BiThSb (space group I4/mmm) by DFT (r2SCAN) → V/N 31.2 Å³ per atom
LaLiGeS₄ (space group P2₁) by DFT (r2SCAN) → V/N 25.1 Å³ per atom
KNbCl₆ (potassium hexachloroniobate(V)) (space group R3) by r²SCAN+rVV10 → V/N 28.8 Å³ per atom
PdK₃Cl₅ (space group Pnma) by r²SCAN+rVV10 → V/N 28.7 Å³ per atom
ReGa2Ge (space group P42/mnm) by DFT (r2SCAN) → V/N 18.3 Å³ per atom
BaCu₂SnSe₄ (BCTSe) (space group Ama2), non-spin-polarized by DFT (r2SCAN) → V/N 26.7 Å³ per atom [expt.: BaCu2SnSe4 (Ama2): volume 26.37 Å³/atom (298 K, diffraction)]
ReNaN₂ (space group P6̄m2) by DFT (r2SCAN) → V/N 10.5 Å³ per atom
SrAlHO2 (space group Pmma) by DFT (r2SCAN) → V/N 10.8 Å³ per atom
ThLuB₄ (space group P6/mmm) by DFT (PBEsol) → V/N 12.0 Å³ per atom
V₃K₅F₂₀ (space group P1̄) by DFT (r2SCAN) → V/N 14.4 Å³ per atom
CdCuTaTi₂ (space group I4mm) by DFT (r2SCAN) → V/N 16.7 Å³ per atom
TiSc₂N₃ (space group I4/mmm) by DFT (r2SCAN) → V/N 10.7 Å³ per atom
GaBa₂O₃F (space group I4mm) by r²SCAN+rVV10 → V/N 15.3 Å³ per atom
PdMgK₂F₆ (space group C2/m), non-spin-polarized by rev-vdW-DF2 → V/N 15.3 Å³ per atom
SrIn4 (space group Imma) by DFT (r2SCAN) → V/N 28.0 Å³ per atom
rhombohedral double perovskite lanthanum nickel manganese oxide by r²SCAN+U → V/N 11.6 Å³ per atom